Q: What does MACE-MPA-0 (machine-learned potential) give for hexagonal TaVC₂ (P-6) ((11-20)-plane biaxial strain: +1.2%)?
A: The average volume per atom is 11.1 Å^3/atom.

Task: estimate the PBE+D3(BJ) result for monoclinic VMo₃S₇Se (Cm).
Answer: average volume per atom 17.3 Å^3/atom

Task: estimate the PET-MAD-S 1.6+D3(BJ) (machine-learned potential) result for paraelectric NbLiO₃ (R-3c) (P = 20 GPa).
Answer: average volume per atom 9.5 Å^3/atom
In the lab, NbLiO3 (R-3c) at ambient pressure shows a volume of 10.29 Å³/atom (diffraction).

Q: What does r2SCAN meta-GGA give for trigonal VTiHfN₃ (P3m1) (remark: doubtful)?
A: The average volume per atom is 10.0 Å^3/atom.

Task: estimate the DFT (PBEsol) result for monoclinic Mo₃Nb₂ (C2/m) (under uniaxial strain of +1% in the [100] direction).
Answer: average volume per atom 16.1 Å^3/atom

Q: What does MACE-MPA-0 (machine-learned potential) give for tetragonal Sn₂SrPbO₆ (P4/mmm)?
A: The average volume per atom is 13.9 Å^3/atom.

Q: What does PET-OMat-S (machine-learned potential) give for monoclinic V₂AgLiO₄ (P2/m)?
A: The average volume per atom is 12.5 Å^3/atom.

Q: What does DFT (PBEsol) give for W (Im-3m) (-1% biaxial strain in the (001) plane)?
A: The average volume per atom is 15.5 Å^3/atom.
Experimentally, unstrained W (Im-3m) has a volume of 15.85 Å³/atom (diffraction).

Task: estimate the PET-MAD-S 1.6 (machine-learned potential) result for cubic NbHfLaKO₆ (F-43m) (P = 1.5 GPa).
Answer: average volume per atom 13.3 Å^3/atom

Q: What does PET-OMAD-S (machine-learned potential) give for orthorhombic Ti₂ZrBa₃O₉ (Pmm2) (under uniaxial strain of +1% in the [001] direction)?
A: The average volume per atom is 13.5 Å^3/atom.

Task: estimate the CHGNet 0.3.0 (machine-learned potential) result for Ag2Cu3NiSn2 (Amm2) (+1% biaxial strain in the (001) plane).
Answer: average volume per atom 16.1 Å^3/atom

Task: estimate the DFT (PBEsol) result for monoclinic BiLiO₃ (P2₁/c).
Answer: average volume per atom 13.6 Å^3/atom

Task: estimate the DFT (PBEsol) result for Ga2AlN2P (P3m1).
Answer: average volume per atom 13.7 Å^3/atom

Task: estimate the MACE-MPA-0 (machine-learned potential) result for rhombohedral InAlPBi (R3m) ((0001)-plane biaxial strain: -4.5%).
Answer: average volume per atom 28.2 Å^3/atom

Q: What does r2SCAN meta-GGA give for zincblende HgSe (F-43m) ((001)-plane biaxial strain: +2.4%)?
A: The average volume per atom is 30.0 Å^3/atom.
Measurements on unstrained HgSe (F-43m) find a volume of 27.98 Å³/atom (diffraction).

Q: What does EAM (force field) give for trigonal Co₈Ta₃Ti (P3m1) (under uniaxial strain of -1.5% in the [0001] direction)?
A: The average volume per atom is 12.9 Å^3/atom.

Task: estimate the rev-vdW-DF2 result for orthorhombic FeVS₂F₂ (Pmm2).
Answer: average volume per atom 14.4 Å^3/atom

Q: What does DFT (PBE) give for monoclinic ordered In₀.₇₅Al₀.₂₅N (Pm) (under uniaxial strain of -2.25% in the [010] direction)?
A: The average volume per atom is 14.3 Å^3/atom.

Q: What does CHGNet 0.3.0 (machine-learned potential) give for rhombohedral La₂BiTiO₆ (R3)?
A: The average volume per atom is 16.0 Å^3/atom.

Task: estimate the SevenNet-0 (machine-learned potential) result for trigonal Pd₆Si₂Ge (P3) (remark: doubtful: it relaxed to a cell whose proportions differ from the given one's by over 8%).
Answer: average volume per atom 14.9 Å^3/atom

Q: What does SevenNet-l3i5 (machine-learned potential) give for rhombohedral AlGa₂YN₄ (R3m)?
A: The average volume per atom is 10.6 Å^3/atom.

Q: What does PET-OMat-S (machine-learned potential) give for monoclinic Pd₄LaCaGe₄ (C2/m) (under uniaxial strain of +1.5% in the [010] direction)?
A: The average volume per atom is 19.7 Å^3/atom.

Q: What does DFT (PBE) give for orthorhombic W₃GeSi₅ (Fmm2) (P = 16 GPa)?
A: The average volume per atom is 13.1 Å^3/atom.

Q: What does PET-OMat-S (machine-learned potential) give for orthorhombic PdRuGe₂ (Pmn2₁) ((100)-plane biaxial strain: +0.75%)?
A: The average volume per atom is 15.8 Å^3/atom.